According to DFT (LDA), orthorhombic Al3P2As (space group Pmm2) has a reciprocal of the direction-averaged inverse hole effective mass of 0.410 mₑ.
According to DFT (r2SCAN), orthorhombic HfPtSi (space group Pnma) (constrained to the TiPtSi lattice) has a DOS within ~0.4 eV of E_F of 0.172 states/eV per atom.
At the DFT-PBEsol level, RuCoAl2 (space group P4/mmm) shows a formation energy from the elements of -0.6 eV/atom.
At the DFT (r2SCAN) level, orthorhombic MnPtTe2 (space group Pmma) (uniaxial strain ε = +2% along [100]) (remark: doubtful: it relaxed to a cell whose proportions differ from the given one's by over 8%) shows a net spin moment of 1.1 μB/atom.
According to DFT (LDA), Pb2In2Se5 (space group P-3m1) has a lowest q = 0 optical phonon frequency ν_opt (minus sign if imaginary) of 32.61 cm-1.
At the DFT-PBEsol level, tetragonal Y2Sc5GaN8 (space group P4/mmm) ((001)-plane biaxial strain: -1%) shows a strain energy per atom of 2.986 meV per atom and a mean in-plane stress σ_∥ (positive = tensile) of -4.182 GPa.
Experimentally, unstrained CuSe (klockmannite, P63/mmc) has a density of 5.99 g/cm³ (natural mineral). Experimentally, unstrained CuSe (α, klockmannite, P63/mmc) has a = 3.939, c = 17.25 Å (sub-cell, X-ray diffraction). According to DFT (LDA), klockmannite CuSe (space group P63/mmc) ((0001)-plane biaxial strain: -2.4%) has a unit-cell edge length a of 3.823 Å, a cell length c of 17.21 Å, a ρ of 6.519 g cm⁻³, a nearest-neighbor distance averaged over all atoms of 2.281 Å, a shortest Se nearest-neighbour distance of 2.207 Å and a longest Se bond length in the first coordination shell of 2.403 Å.
At the PET-MAD-S 1.6 (machine-learned potential) level, double perovskite Cs2NaLaCl6 shows a polycrystalline longitudinal elastic wave velocity v_l of 3.220 km/s, a polycrystalline transverse sound velocity of 1.792 km/s and a θ_D^el of 185.0 K.
At the DFT-PBE level, monoclinic HfNbO4 (space group P21/c) shows a ρ of 7.500 g cm⁻³, a nearest-neighbor distance averaged over all atoms of 2.058 Å, a unit-cell edge length a of 5.766 Å, a length of lattice vector b of 4.847 Å, a cell length c of 5.821 Å and a β (conventional cell) of 114.1 deg.
At the SevenNet-l3i5 (machine-learned potential) level, AlWN2 (space group P63/mmc) shows an elastic stiffness coefficient c44 of 23.25 GPa, a Γ-point frequency of the computational cell's topmost phonon branch of 478.5 cm-1, a Poisson's ratio (Voigt–Reuss–Hill average) of 0.426, a polycrystalline longitudinal elastic wave velocity v_l of 5.935 km/s, a polycrystalline transverse sound velocity of 2.133 km/s and a θ_D^el of 335.8 K.
According to DFT-PBE, hexagonal CaMg4Ta (space group P-6m2) (constrained to the CaMg4Hf lattice) has a DOS within ~0.4 eV of E_F of 0.827 states/eV per atom.
According to PBE+D3(BJ), hexagonal WS2 (space group P63/mmc) has a CBM effective mass of 0.50 mₑ.
At the HSE06@PBE level, tetragonal GeSn2ZnO4 (space group P4/nmm) shows a calculated E_gap of 1.6 eV.
According to DFT-PBE, trigonal GeSi3 (space group P3m1) ((0001)-plane biaxial strain: +2.4%) has a volume of 22 Å³/atom.
According to DFT-PBEsol, rhombohedral CdZnSn2O6 (space group R3) ((0001)-plane biaxial strain: -0.5%) has an out-of-plane strain normal to (0001) of 0.524 %.
According to PET-OMAD-S (machine-learned potential), rhombohedral Ca2Mg3Si (space group R-3m) has an isotropic shear modulus μ (Hill approximation) of 19.70 GPa, an aggregate Young's modulus Y (VRH) of 49.89 GPa, an elastic stiffness coefficient c11 of 60.35 GPa, an elastic stiffness coefficient c12 of 22.66 GPa, an elastic stiffness coefficient c13 of 22.39 GPa and an elastic stiffness coefficient c33 of 64.75 GPa.
At the DFT-PBEsol level, rutile NiF2 shows a lowest q = 0 optical phonon frequency ν_opt (minus sign if imaginary) of 65.93 cm-1.
According to DFT-PBE, In3GaAs4 (space group Amm2) (at 6 GPa) has a volume of 26 Å³/atom.
According to DFT (r2SCAN), orthorhombic MgAs2O6 (space group Cmmm) (remark: doubtful: it includes the strain energy of another functional's geometry) has a formation energy from the elements of -1.7 eV/atom.
According to PBE+U, orthorhombic Bi2Ni2Ga2O9 (space group Pbam) has a net spin moment of 0.1 μB/atom.
As measured, unstrained W2CoB2 (Immm) has a volume of 10.26 Å³/atom (diffraction). At the PET-OMAD-S (machine-learned potential) level, W2CoB2 (space group Immm) (-1% uniaxial strain along [100]) shows a volume of 10 Å³/atom.
According to DFT-PBEsol, zinc-blende InP (space group F-43m) ([110], [001] shear strain component = +2.4%) has a strain energy per atom of 1.980 meV per atom and a shear stress component of 1.036 GPa.
According to DFT-PBEsol, orthorhombic Ca2RuO4 (space group Cmce) (biaxially strained by +2% in the (001) plane, cell otherwise fixed) (remark: doubtful) has a strain energy per atom of 9.651 meV per atom and a mean in-plane stress σ_∥ (positive = tensile) of 6.471 GPa.
Experiment gives unstrained SrTiO3 (I4/mcm) an electron mass of 1.5 m_e (single crystal, quantum oscillations). At the mBJ level, tetragonal SrTiO3 (space group I4/mcm) ((001)-plane biaxial strain: -2.4%) shows a CBM effective mass of 0.89 mₑ.
At the revTPSS level, orthorhombic TiAl (space group Cmmm) (constrained to the MoAl lattice) (remark: doubtful) shows a mean Fermi velocity ⟨v_F⟩ of 3.555 10⁵ m/s.
At the DFT (LDA) level, tetragonal Cd2SSe (space group P4/mmm) (under 8 GPa) shows a DOS within ~0.2 eV of E_F of 0.154 states/eV per atom and a mean Fermi velocity ⟨v_F⟩ of 4.213 10⁵ m/s.
At the DFT (r2SCAN) level, orthorhombic SrPbTi2O6 (space group Imm2) (uniaxial strain ε = -1.5% along [001]) (remark: doubtful) shows a reciprocal of the direction-averaged inverse hole effective mass of 1.041 mₑ.
At the SevenNet-0 (machine-learned potential) level, trigonal PbGe2SiO8 (space group P3m1) shows a volume of 23 Å³/atom.
At the PW91 level, TiNiGeSi (space group Pm) shows a DOS within ~0.2 eV of E_F of 0.597 states/eV per atom.
According to PET-OMAD-S (machine-learned potential), Ga4SbAs3 (space group P-43m) (remark: without LO-TO splitting) has a maximum zone-center phonon frequency (no LO-TO splitting) of 245 cm-1.
According to PBE+D3(BJ), tetragonal Li2MgSn (space group P4/mmm) (remark: doubtful) has a mean Fermi velocity ⟨v_F⟩ of 10.14 10⁵ m/s.
According to WC, orthorhombic NbP (space group Pnma) (biaxially strained by +3.6% in the (100) plane, cell otherwise fixed) has a DOS within ~0.2 eV of E_F of 0.442 states/eV per atom.